First-principles data

Calculations on Ag5IO6 in R-3c with r2SCAN+rVV10, corrected for spin-orbit coupling yield a formation energy from the elements of -0.30 eV per atom.

Measurements on Ni2MnSn (Fm-3m) find a saturation moment per atom of 1.02 μB. Calculations on Heusler Ni2MnSn in Fm-3m, #225 with MS2 (remark: in its own antiferromagnetic order) yield a total magnetic moment per atom of 0.00 μ_B/atom.

With r²SCAN, we obtain for CaCu5-type LaNi5 in P6/mmm a μ_spin(Ni) of 0.50 μ_B.

In the lab, Ir (Fm-3m) shows a C44 of 256 GPa (fcc, 298 K). With r2SCAN+D3, we obtain for face-centered cubic iridium an elastic stiffness c33 of 655 GPa, an elastic stiffness c44 of 289 GPa and an elastic stiffness c66 of 289 GPa.

As measured, YAg2 (I4/mmm) has a formation enthalpy of -79.8 kJ/mol, or -0.2757 eV/atom (high-temperature direct synthesis calorimetry). Calculations on tetragonal YAg2 in I4/mmm, #139 with GGA-PBEsol yield a formation energy from the elements of -0.35 eV per atom.

Calculations on orthorhombic Cs2Ba3(P2O7)2 in P212121, #19 (at the r2SCAN geometry) with r2SCAN with independent particles and HSE06's gap, where absorption reaches 1 per μm yield a calculated optical gap E_opt of 7.49 eV.

Calculations on pyrochlore-type lanthanum zirconate with optB86b-vdW yield an elastic stiffness c33 of 272 GPa, an elastic stiffness c44 of 89.5 GPa and an elastic stiffness c66 of 89.5 GPa.

When RuO2 (Pa-3) is measured, the C44 is 144 GPa (cubic Pa-3, Brillouin scattering). Calculations on RuO2 in Pa-3 with r²SCAN yield an E (polycrystalline average) of 397 GPa, a Poisson's ratio of a randomly oriented polycrystal of 0.252, an elastic stiffness c11 of 450 GPa, an elastic stiffness c33 of 450 GPa, an elastic stiffness c44 of 174 GPa and an elastic stiffness c66 of 174 GPa.

Measurements on Co2Al5 (P63/mmc) find a formation enthalpy of -294 kJ/mol (ε). Calculations on hexagonal Co2Al5 in P63/mmc, #194 with revPBE+D3 yield a formation energy from the elements of -0.47 eV per atom.

Calculations on berthierite (FeSb2S4) with HSEsol (remark: in its own antiferromagnetic order) yield a total magnetic moment per atom of 0.00 μ_B/atom.

With optB88-vdW, we obtain for α-WB in I41/amd an elastic stiffness c33 of 556 GPa, an elastic stiffness c44 of 208 GPa and an elastic stiffness c66 of 235 GPa.

Calculations on monoclinic bismuth manganite in C2/c, #15 with vdW-DF-cx (remark: the same as without the splitting, since it is a metal in vdW-DF-cx) yield a maximum phonon frequency at Γ with the non-analytical term correction of 528 cm⁻¹.

Measurements on SrF2 (Fm-3m) find a volume of 15.54 Å³/atom (diffraction). Calculations on cubic SrF2 in Fm-3m with AM05 yield a mean atomic volume of 16.2 A^3/atom.

Measurements on Li2B4O7 (I41cd) find a refractive index of 1.5367 (single crystal, at 1529.58 nm, along c, 298 K) and a size of the birefringence of 0.055 (at 1014 nm). Calculations on tetragonal LTB in I41cd, #110 with HSEsol (remark: of the electrons alone, at long wavelengths) yield an optical index n of 1.57 and an optical anisotropy Δn of 0.0532.

When LiF (Fm-3m) is measured, the longitudinal speed of sound is 7.144 km/s (rock salt, 295 K, adiabatic, Hill average from single-crystal constants, ultrasonic pulse), the transverse speed of sound is 4.31 km/s and the Debye temperature is 740 K (value at 0 K). Calculations on cubic lithium fluoride in Fm-3m, #225 with r2SCAN+D3 yield a speed of sound for longitudinal waves of 7.70 km s⁻¹, a transverse speed of sound of 4.73 km s⁻¹ and a Debye temperature of 784 K.

Measurements on RbI (Fm-3m) find a static permittivity of 4.94 (298 K, at 5 kHz). With HSE, we obtain for NaCl-type rubidium iodide a static dielectric constant κ of 5.4.

With GGA-PBE, we obtain for hexagonal Lu5Sn3 in P63/mcm, #193 a formation energy from the elements of -0.65 eV per atom.

Experimentally, Gd (P63/mmc) has a C33 of 71.23 GPa (single crystal, 300 K) and a C44 of 20.8 GPa (hexagonal, single crystal, 298 K). With PBE0, we obtain for hcp gadolinium an elastic stiffness c33 of 88.9 GPa, an elastic stiffness c44 of 27.1 GPa and an elastic stiffness c66 of 29.3 GPa.

Experiment gives CsCl (Pm-3m) a highest zone-centre phonon of 101 cm⁻¹ (film, far-infrared transmission). With HSE, we obtain for α-CsCl in Pm-3m (remark: without LO-TO splitting) a highest Γ-point phonon frequency of 80 cm⁻¹.

In experiments on SrH2 (Pnma), the formation enthalpy is -42.3 kcal/mol (distorted PbCl2 type). Calculations on orthorhombic strontium hydride with HSEsol yield a formation energy from the elements of -0.65 eV per atom.

Experimentally, Nd3Te4 (I-43d) has a volume of 29.95 Å³/atom (diffraction). With GGA-PBEsol, we obtain for Th3P4-type Nd3Te4 a mean atomic volume of 29.5 A^3/atom.

As measured, GdIn3 (Pm-3m) has a = 4.61 Å (AuCu3 type, X-ray diffraction). With BEEF-vdW, we obtain for GdIn3 in Pm-3m a cell parameter a of 4.716 Å.

With HSE, we obtain for orthorhombic Ba4B11O20F in Cmc21, #36 a calculated Eg of 6.66 eV.

With r²SCAN, we obtain for rhombohedral manganese bismuth telluride in R-3m, #166 a compression modulus of 23 GPa.